Q: What does PET-OMat-S (machine-learned potential) give for CoRh4PtNi2 (space group Cm)?
A: The volume is 13.2 Å³ per atom.

Task: estimate the DFT-PBEsol result for monoclinic TiNi2Si6 (titanium nickel silicide) (space group C2/m, no. 12).
Answer: volume 13.9 Å³ per atom

Task: estimate the PET-OMAD-S (machine-learned potential) result for Pd3In (space group Fmmm).
Answer: volume 15.6 Å³ per atom

Task: estimate the DFT-r2SCAN result for hexagonal BaPdP (barium palladium phosphide) (space group P-6m2, no. 187).
Answer: volume 24.4 Å³ per atom

Task: estimate the DFT-r2SCAN result for rhombohedral Zr3NO (space group R-3, no. 148).
Answer: volume 14.4 Å³ per atom

Q: What does MACE-MPA-0 (machine-learned potential) give for hexagonal Nb-Pt-Cu compound NbPtCu (space group P-6m2, no. 187)?
A: The volume is 15.2 Å³ per atom.

Q: What does rev-vdW-DF2 give for monoclinic ScCl2Br (space group C2/m, no. 12)?
A: The volume is 27.1 Å³ per atom.

Task: estimate the DFT-PBEsol result for cubic ordered Cs0.25Li0.75TaS3 (space group Im-3, no. 204).
Answer: volume 19.4 Å³ per atom

Task: estimate the DFT-r2SCAN result for trigonal CsHgInCl6 (cesium mercury indium chloride) (space group P312, no. 149).
Answer: volume 34.6 Å³ per atom

Q: What does MACE-MPA-0 (machine-learned potential) give for monoclinic ordered Cs0.5Rb0.5NaCuP (space group Pm, no. 6)?
A: The volume is 28.0 Å³ per atom.

Q: What does DFT-HSE06 give for rhombohedral CsLaSTe (space group R3m, no. 160)?
A: The volume is 37.7 Å³ per atom.

Task: estimate the DFT-PBEsol result for tetragonal Ru-Ni compound RuNi8 (space group I4/mmm, no. 139).
Answer: volume 10.8 Å³ per atom

Task: estimate the r2SCAN+D3(BJ) result for monoclinic Zr2NbSe6 (zirconium niobium selenide) (space group C2/m, no. 12).
Answer: volume 24.8 Å³ per atom

Task: estimate the rev-vdW-DF2 result for 6H-lead iodide.
Answer: volume 42.4 Å³ per atom
In the lab, it shows a volume of 41.84 Å³/atom (diffraction).

Q: What does DFT-r2SCAN give for monoclinic HfZr5N5 (hafnium zirconium nitride) (space group C2/m, no. 12)?
A: The volume is 13.1 Å³ per atom.

Task: estimate the r2SCAN+rVV10 result for K2MnH6 (space group Fm-3m).
Answer: volume 14.6 Å³ per atom

Q: What does DFT-PBEsol give for tetragonal Ti-Nb-Mo-Co compound TiNb2Mo2Co (space group I4/mmm, no. 139)?
A: The volume is 15.2 Å³ per atom.

Task: estimate the DFT-r2SCAN result for monoclinic Zn3Y6Si2Ge (space group C2/m, no. 12).
Answer: volume 22.0 Å³ per atom

Task: estimate the r2SCAN+D3(BJ)-ATM result for tetragonal Zn-Cd-In-Ga compound Zn2CdInGa2 (space group P4mm, no. 99).
Answer: volume 18.8 Å³ per atom

Task: estimate the MACE-MPA-0 (machine-learned potential) result for tetragonal NbNiSi (niobium nickel silicide) (space group P4/nmm, no. 129).
Answer: volume 13.8 Å³ per atom

Task: estimate the N12 result for tetragonal silver gallium selenide (AgGaSe2) (space group P-4m2, no. 115).
Answer: volume 24.6 Å³ per atom
In experiments on AgGaSe2 (I-42d), the volume is 24.42 Å³/atom (diffraction).

Q: What does PET-OMat-S (machine-learned potential) give for rhombohedral V-Mn-Al compound V3Mn2Al2 (space group R-3m, no. 166)?
A: The volume is 13.0 Å³ per atom.

Q: What does DFT-r2SCAN give for Hf3TiBi2P2 (space group P3m1)?
A: The volume is 20.6 Å³ per atom.

Task: estimate the DFT-PBEsol result for ZrIrPdAl (space group F-43m).
Answer: volume 15.9 Å³ per atom

Task: estimate the r2SCAN+D3(BJ)-ATM result for tetragonal Y-Cu compound YCu4 (space group I4/mmm, no. 139).
Answer: volume 15.0 Å³ per atom

Task: estimate the DFT-HSE06 result for CsNaPH (space group P3m1).
Answer: volume 27.7 Å³ per atom

Q: What does PET-MAD-S 1.6 (machine-learned potential) give for rhombohedral In-Bi compound In5Bi (space group R32, no. 155)?
A: The volume is 27.4 Å³ per atom.

Task: estimate the SevenNet-0 (machine-learned potential) result for monoclinic InLiSi2O6 (space group C2/c, no. 15).
Answer: volume 11.7 Å³ per atom
Experiment gives it a volume of 11.19 Å³/atom (diffraction).

Q: What does EAM (force field) give for tetragonal Pd-Au compound PdAu6 (space group P4/mmm, no. 123)?
A: The volume is 17.9 Å³ per atom.

Task: estimate the DFT-PBEsol result for monoclinic Li2Ta3N5 (lithium tantalum nitride) (space group C2/m, no. 12).
Answer: volume 9.8 Å³ per atom

Task: estimate the PET-MAD-S 1.6 (machine-learned potential) result for monoclinic ordered Mo0.5W0.5Ti2Al3 (space group Cm, no. 8) (remark: doubtful: it relaxed to a cell whose proportions differ from the given one's by over 8%).
Answer: volume 15.7 Å³ per atom

Q: What does DFT-PBEsol give for Ca3SiO (space group Imma)?
A: The volume is 20.3 Å³ per atom.
In experiments on Ca3SiO (Pnma), the volume is 20.98 Å³/atom (diffraction).